With PBE, we obtain for PtMoS2Te2 [P3m1, No. 156] a DOS within ~0.2 eV of E_F of 0.457 states/eV per atom.
Calculations on manganese bismuth (MnBi) [P63/mmc, No. 194] (-2.25% isotropic strain within the (11-20) plane) with PBE yield a DOS within ~0.2 eV of E_F of 0.467 states/eV per atom, a mean magnitude of the group velocity on the Fermi surface of 5.278 10⁵ m/s, a spin polarisation near the Fermi level of -2.07 %, a largest on-site spin moment of 3.629 μB, an E(ε) − E(0) of 5.099 meV/atom and an average in-plane stress (tensile positive) of -1.685 GPa. In the lab, MnBi (P63/mmc) shows an ordered moment of 3.9 μB (for Mn, at 5 K, by neutron diffraction, on a single crystal).
With LDA+SOC, we obtain for NaAs [P4/mmm, No. 123] a DOS within ~0.2 eV of E_F of 0.327 states/eV per atom and a mean magnitude of the group velocity on the Fermi surface of 10.14 10⁵ m/s.
Calculations on MnCoNi [P3m1, No. 156] (-1.5% isotropic strain within the (0001) plane) with LDA yield a DOS within ~0.2 eV of E_F of 1.645 states/eV per atom, a mean magnitude of the group velocity on the Fermi surface of 2.601 10⁵ m/s and a largest on-site spin moment of 0.000 μB.